Simulation summary

Formula, Symmetry, Case, Functional, Remark, Result, lab value
VNbO4, "Cmmm, #65", +2.4% [100] uniaxial strain, MACE-MPA-0 (machine-learned potential), -, volume 11.8 Å³/atom, -
HfSSe, "C2/m, #12", +2.4% [010]/[100] shear strain, rev-vdW-DF2, -, lowest optical phonon at the zone centre (negative if imaginary) 56.13 cm⁻¹, -
18R-ZnS, -, +1% axial strain along [0001] at fixed cross-section, WC, -, mean electron effective mass 0.17 m_e, unstrained ZnS (F-43m): electron mass 0.2 m_e (infrared cyclotron resonance in pulsed fields)
Mn2SeTe, "P3m1, #156", -, MACE-MPA-0 (machine-learned potential), not the ground state, lowest optical phonon at the zone centre (negative if imaginary) 38.93 cm⁻¹, -
SrHg2As2, P-3m1, -, r²SCAN, -, volume 26.4 Å³/atom, -
LiCo2S2O2, "Cm, #8", +1.6% (001) biaxial strain, GGA-PBEsol, -, lattice constant a 10.45 Å; lattice constant b 6.158 Å; lattice constant c 6.303 Å; density 4.427 g/cm³; mean distance to the nearest neighbour 1.975 Å; shortest distance from S to its first shell of neighbours 2.181 Å, -
ZrTaSiGe, Pmmm, at 12 GPa, GGA-PBE, -, lattice constant a 3.719 Å; lattice constant b 4.685 Å; lattice constant c 7.472 Å; density 9.513 g/cm³; mean distance to the nearest neighbour 2.628 Å; shortest distance from Si to its first shell of neighbours 2.618 Å, -
Pd4InBi, P-6m2, -, PET-OMat-S (machine-learned potential), -, formation energy -0.34 eV/atom, -
GeCSi6, "Pm, #6", "-4.5% biaxial strain parallel to (001), zero out-of-plane strain", GFN1-xTB (tight binding), -, "density of states within about 0.2 eV of the Fermi level 0.150 states/eV per atom; energy relative to the unstrained cell 63.49 meV/atom; mean in-plane stress, positive in tension -12.85 GPa", -
Ba2TiSnO6, Amm2, +1.6% uniaxial strain along [100], rigid-ion Morse (force field), doubtful, volume 13.5 Å³/atom, -
Ga5AlP5Sb, "P3m1, #156", -, PET-OMat-S (machine-learned potential), -, lowest optical phonon at the zone centre (negative if imaginary) 39.25 cm⁻¹, -
rocksalt CdTe, -, -, WC, -, elastic constant C44 16.03 GPa; Poisson's ratio (Hill average) 0.331; longitudinal speed of sound in a polycrystal 3.670 km/s; transverse speed of sound in a polycrystal 1.844 km/s; elastic Debye temperature 205.9 K, "CdTe (F-43m): longitudinal speed of sound 3.08 km/s, Debye temperature 162 K; CdTe (zincblende, F-43m): Poisson's ratio 0.41, transverse speed of sound 1.7 km/s (300 K)"